Calculated properties

At the r2SCAN+rVV10 level, BaIn2Te4 (Cccm) shows a maximum directional lattice thermal conductivity at 300 K from the Boltzmann transport equation with r2SCAN of 2.01 W/mK.
According to r2SCAN meta-GGA, Lu2WO6 (P4_2/mnm, no. 136) has a maximum directional lattice thermal conductivity at 300 K from the Boltzmann transport equation with r2SCAN of 11.82 W/mK.
At the r2SCAN meta-GGA level, willemite-type Zn2GeO4 shows a maximum directional lattice thermal conductivity at 300 K from the Boltzmann transport equation with r2SCAN of 7.03 W/mK.
At the r2SCAN meta-GGA level, Ga3AlN4 (Cm, no. 8) shows a maximum directional lattice thermal conductivity at 300 K from the Boltzmann transport equation with r2SCAN of 158.42 W/mK.
According to r2SCAN meta-GGA, YBiO3 (R3c, no. 161) has a maximum directional lattice thermal conductivity at 300 K from the Boltzmann transport equation with r2SCAN of 3.45 W/mK.
According to r2SCAN+rVV10, NdBi3S6 (P2_1/m, no. 11) has a maximum directional lattice thermal conductivity at 300 K from the Boltzmann transport equation with r2SCAN of 2.74 W/mK.
According to r2SCAN+rVV10, Li2Ti4O9 (P-3c1) has a maximum directional lattice thermal conductivity at 300 K from the Boltzmann transport equation with r2SCAN of 4.80 W/mK.
At the r2SCAN meta-GGA level, CaMg2F6 (P-31m, no. 162) (temperature: 300) shows a maximum directional lattice thermal conductivity at 300 K from the Boltzmann transport equation with r2SCAN of 9.56 W/mK, a directionally averaged lattice thermal conductivity κl at 300 K for a monoisotopic composition (Peierls–Boltzmann equation, r2SCAN) of 8.54 W/mK, a four-phonon scattering fraction for heat-carrying modes at 300 K from the Boltzmann transport equation with r2SCAN of 6.9 %, a phonon mean-free-path at a normalised accumulated thermal conductivity of 0.5 at 300 K (Peierls–Boltzmann equation, r²SCAN) of 20.0 nm, a lattice contribution to the thermal conductivity along a at 300 K (Boltzmann transport, r2SCAN functional) of 9.56 W/mK and a lattice contribution to the thermal conductivity along b at 300 K (Boltzmann transport, r2SCAN meta-GGA) of 9.56 W/mK.
According to r2SCAN meta-GGA, delafossite CuAlO2 (R-3m, no. 166) has a maximum directional lattice thermal conductivity at 300 K from the Boltzmann transport equation with r2SCAN of 74.37 W/mK.
At the r2SCAN meta-GGA level, ScAl3N4 (Amm2, no. 38) shows a maximum directional lattice thermal conductivity at 300 K from the Boltzmann transport equation with r2SCAN of 117.43 W/mK.
According to r2SCAN meta-GGA, CsSmO2 (P6_3/mmc, no. 194) has a maximum directional lattice thermal conductivity at 300 K from the Boltzmann transport equation with r2SCAN of 7.05 W/mK.
According to r2SCAN meta-GGA, MgZnS2 (P-4m2) has a maximum directional lattice thermal conductivity at 300 K from the Boltzmann transport equation with r2SCAN of 18.96 W/mK.
According to r2SCAN+rVV10, ZnTe (F-43m, no. 216) (temperature: 300) has a maximum directional lattice thermal conductivity at 300 K from the Boltzmann transport equation with r2SCAN of 20.56 W/mK, a directionally averaged lattice thermal conductivity κl at 300 K for a monoisotopic composition (Peierls–Boltzmann equation, r2SCAN) of 21.50 W/mK, a four-phonon scattering fraction for heat-carrying modes at 300 K from the Boltzmann transport equation with r2SCAN of 27.0 %, a phonon mean-free-path at a normalised accumulated thermal conductivity of 0.5 at 300 K (Peierls–Boltzmann equation, r²SCAN) of 457.7 nm, a lattice contribution to the thermal conductivity along a at 300 K (Boltzmann transport, r2SCAN functional) of 20.56 W/mK and a lattice contribution to the thermal conductivity along b at 300 K (Boltzmann transport, r2SCAN meta-GGA) of 20.56 W/mK. Experimentally, it has a thermal conductivity of 18 W/(m K) (300 K).
At the r2SCAN meta-GGA level, Mg4Nb2O9 (P-3c1) shows a maximum directional lattice thermal conductivity at 300 K from the Boltzmann transport equation with r2SCAN of 7.96 W/mK.
At the r2SCAN+rVV10 level, Cd4Te3Se (Pmm2, no. 25) shows a maximum directional lattice thermal conductivity at 300 K from the Boltzmann transport equation with r2SCAN of 3.88 W/mK.
According to r2SCAN meta-GGA, MgGeO3 ilmenite has a maximum directional lattice thermal conductivity at 300 K from the Boltzmann transport equation with r2SCAN of 18.23 W/mK.